Simulation summary

We ran GGA-PBEsol on W2MoSi6 (No. 69) (uniaxial strain ∥ [001]: -0.75%) and found that its lattice constant a is 4.530 Å, its lattice constant b is 7.829 Å, its lattice constant c is 13.48 Å, its density is 8.783 g/cm³, its mean distance to the nearest neighbour is 2.589 Å and its shortest distance from Mo to its first shell of neighbours is 2.590 Å.
We ran GGA-PBE on Nb3WO8 (Immm) (-0.5% uniaxial strain along [010]) and found that its theoretical band gap is 0.00 eV.
When PbGeS4 (No. 65) is calculated with SevenNet-0 (machine-learned potential) (remark: doubtful: it relaxed to a cell whose proportions differ from the given one's by over 8%), the formation energy is 0.06 eV/atom.
We ran r²SCAN on MgHgS2 (R3m) (+1.5% biaxial strain in the (0001) plane) and found that its lattice constant a is 4.169 Å, its lattice constant c is 19.69 Å, its density is 4.858 g/cm³, its mean distance to the nearest neighbour is 2.490 Å, its shortest distance from Hg to its first shell of neighbours is 2.565 Å and its longest distance from Hg to its first shell of neighbours is 2.577 Å.
We ran GGA-PBE on B1 NaH and found that its mean electronic relative permittivity is 3.116, its long-wavelength refractive index (mean over directions) is 1.765 and its birefringence (extraordinary less ordinary index) is 0.000. Experimentally, NaH (Fm-3m) has a refractive index of 1.47 (at 589 nm, 298 K).
When Au2InSn (No. 123) is calculated with GGA-PBE, the mean Fermi velocity is 10.73 10⁵ m/s.
When ordered CdS0.125Te0.875 (No. 47) is calculated with optB88-vdW, the volume is 27.9 Å³/atom.
When Ca2ZrTaO6 (No. 123) is calculated with MACE-MPA-0 (machine-learned potential), the elastic constant C44 is 39.83 GPa, the Poisson's ratio (Hill average) is 0.332, the longitudinal speed of sound in a polycrystal is 6.758 km/s, the transverse speed of sound in a polycrystal is 3.393 km/s and the elastic Debye temperature is 474.0 K.
We ran PET-OMat-S (machine-learned potential) on Li3CoF6 (No. 148) and found that its bulk modulus is 51 GPa.
We ran GGA-PBEsol on PdTe2 (P-3m1) (at 6 GPa) and found that its volume is 22.7 Å³/atom. Experiment gives PdTe2 (P-3m1) at ambient pressure a volume of 23.90 Å³/atom (113 K, diffraction).
We ran MACE-MPA-0 (machine-learned potential) on HfSiO4 (No. 115) (in the HfTiO4 lattice) (remark: without LO-TO splitting) and found that its highest zone-center phonon is 703 cm-1. Experimentally, unstrained HfSiO4 (I41/amd) has a highest zone-centre phonon of 1018 cm⁻¹ (Raman spectroscopy).
We ran DFT-LDA on Ga2Al2N3As (No. 6) and found that its formation energy is -0.76 eV/atom.